{"compound": "SiGe", "space_group": "Fm-3m", "method": "DFT (PBE)", "remark": "without LO-TO splitting", "highest-frequency Γ mode without LO–TO splitting [cm-1]": 192, "experiment": "Si0.5Ge0.5 (diamond-type random alloy, Fd-3m): highest zone-centre phonon = 490 cm⁻¹ (film, 300 K, Raman scattering)"}
{"compound": "TaNb4P5", "space_group": "P-6m2", "system": "-1% biaxial strain in the (0001) plane", "method": "DFT (PBE)", "cell volume per atom [Å³ per atom]": 15.8}